Calculated properties

## thenardite (Na2SO4) in Fddd, (001) slab, 9.3 Å film
HSE06@PBE results
CBM depth below vacuum: 1.78 eV

## ReWMoO9 in P2/m
GGA-PBE results
E_f: -1.87 eV/atom

## Au in Fm-3m, (001) surface, 14.6 Å film
PBE+D3(BJ) results
work function Φ: 5.13 eV
experiment: work function 5.47 eV (fcc, single crystal, (001) face)

## ZrSi2 in Cmcm
GGA-PBE results
volume: 16.8 Å³ per atom
experiment: volume 16.71 Å³/atom (diffraction)

## BN in P-6m2
rev-vdW-DF2 results
volume: 8.8 Å³ per atom
experiment: BN (F-43m): volume 5.91 Å³/atom (diffraction)

## MgZn3Si4N8 in P1
GLLB-SC results
electron effective mass m*: 0.34 m₀

## ordered InP0.5As0.5 in R3m, (11-20) slab, 8.5 Å film
PBE+D3(BJ) results
remark: doubtful: it includes the strain energy of another functional's geometry
surface formation energy: 0.72 J/m^2

## Sc3AlIn2N6 in Pmm2
r²SCAN results
remark: doubtful: the cell and its end members may not have kept one structure
formation energy referenced to the Pmm2 phases of ScInN2 and ScAlN2: 47.44 meV/atom

## ordered TiSi0.5Ge0.5 in C2/m
r²SCAN results
D(E) averaged from about 0.4 eV below to about 0.4 eV above EF: 0.533 states/eV per atom

## B2NP in R3m, (11-20) slab, 5.8 Å film
PET-OMAD-S (machine-learned potential) results
surface formation energy: 0.38 J/m^2

## LiScS2 in P3m1, neutral Sc-on-Li antisite (4-fold site), 36-atom cell, from the pure elements
PBE+D3(BJ) results
E_form: 0.64 eV

## rhombohedral Sb in R-3m, (11-20) surface, 6.6 Å film
optB88-vdW results
CBM depth below vacuum: 4.43 eV